MACE-MPA-0 (machine-learned potential) run on C1 Hf3 N2 V1 in I4mm (remark: without LO-TO splitting) finished: highest phonon wavenumber at q = 0 (without LO–TO splitting) = 570 1/cm
DFT-r2SCAN run on Mg2Os2P in P4/mbm finished: E_form = -0.23 eV atom⁻¹
rVV10 run on O3 Sn1 Ti1 in P2₁/m, -2.4% biaxial strain parallel to (010) finished: theoretical band-gap energy = 2.17 eV [expt.: unstrained O3 Sn1 Ti1 (R-3): band gap = 1.82 eV (powder, diffuse reflectance)]
SevenNet-0 (machine-learned potential) run on Al3 As2 In2 Sb3 in R3m finished: E_form = -0.22 eV atom⁻¹
rVV10 run on B19 TiAu in Pmma finished: theoretical band-gap energy = 0.00 eV
DFT-r2SCAN run on Ag1 Au1 In1 Pd1 in Pmmm finished: lowest zone-center optical phonon frequency (negative if imaginary) = 75.36 1/cm
DFT-PBEsol run on As1 Ca1 Si1 Zn2 in I4mm finished: E_form = -0.36 eV atom⁻¹
DFT-PBEsol run on Sb1 Ta1 Ti1 in I4/mmm finished: average DOS within approximately ±0.2 eV of the Fermi level = 0.624 states/eV per atom
DFT-HSE06 run on Ag1 Au1 Sc1 in I4mm, +2% [110] uniaxial strain, lateral dimensions fixed finished: lowest zone-center optical phonon frequency (negative if imaginary) = 97.77 1/cm
DFT-r2SCAN run on As2 In3 N1 in P3m1 (remark: without LO-TO splitting) finished: highest phonon wavenumber at q = 0 (without LO–TO splitting) = 528 1/cm
DFT-r2SCAN run on Cu2 Ge1 Hg1 S2 Te2 in Fmm2 finished: lattice parameter along the a axis = 8.285 angstrom, unit-cell parameter b = 8.332 angstrom, c-axis length = 11.20 angstrom, density ρ = 6.181 g/cm3, mean nearest-neighbour distance = 2.423 angstrom, min. Cu–1NN distance = 2.325 angstrom
MS-B86bl run on Ge1 Hf1 in Cmcm finished: volume per atom = 17.9 Å^3/atom
PET-OMat-S+D3(BJ) (machine-learned potential) run on Al1 As2 Ga1 in C2/m finished: volume per atom = 23.4 Å^3/atom
PBEsol+DMFT run on N2 V1 W1 Zr1 in Cc finished: theoretical band-gap energy = 0.00 eV
DFT-r2SCAN run on Al3 As4 Ga2 P1 in Imm2 finished: E_form = -0.58 eV atom⁻¹
r2SCAN+D4 run on IGZO (InGaZnO₄) in R3m, uniaxial [0001] strain of +2% finished: total energy per atom referenced to zero strain = 2.810 meV per atom, longitudinal stress in uniaxial tension (+) or compression (−) = 3.942 GPa